Computed values

ordered Ti3In0.5Al0.5C (#123), sheared by +4.5% between the [001] and [100] axes by DFT (PBEsol) → density of states within about 0.2 eV of the Fermi energy 0.640 states/eV per atom, E_strain 8.233 meV/atom, shear component of the stress tensor 4.047 GPa
zinc-blende gallium arsenide (#216), biaxially strained by -3% in the (001) plane by GFN1-xTB (tight binding) → cell volume per atom 23.3 A^3/atom; vs lab value: unstrained GaAs (F-43m): volume = 22.59 Å³/atom (diffraction)
CoAg3 (#187), biaxially strained by +2% in the (0001) plane by DFT (PBE) → net spin moment 0.46 μB per atom
CrAlF5 (#71) by RPBE → theoretical band gap Eg 0.00 eV
Au3Cu (Pm-3m), +1.5% biaxial strain in the (001) plane, other dimensions held by DFT (PBE) → average electron speed at the Fermi level 8.995 10⁵ m/s, average in-plane stress (tensile positive) 4.089 GPa
W2Ta2S3Se5 (P3m1) by HSE06 hybrid DFT → theoretical band gap Eg 0.00 eV
vanadium(II) chloride (VCl2) (#12), biaxially strained by -3% in the (001) plane by PBE+D3(BJ) → largest on-site spin moment 2.414 Bohr magnetons, E_strain 9.923 meV/atom, average in-plane stress (tensile positive) -2.555 GPa
SbFeO2F2 (#15), biaxially strained by +2% in the (100) plane by r2SCAN meta-GGA (remark: doubtful) → harmonic mean of the directional hole effective masses 1.380 m_e
ScSi3 (#221) by optB86b-vdW → B0 95 GPa
Pb4SSeTe2 (P2/m) by PW91 → cell volume per atom 31.7 A^3/atom
PtRu5 (#164) by r2SCAN meta-GGA → theoretical band gap Eg 0.00 eV
SiGe (P63/mmc) by DFT-LDA → cell volume per atom 17.2 A^3/atom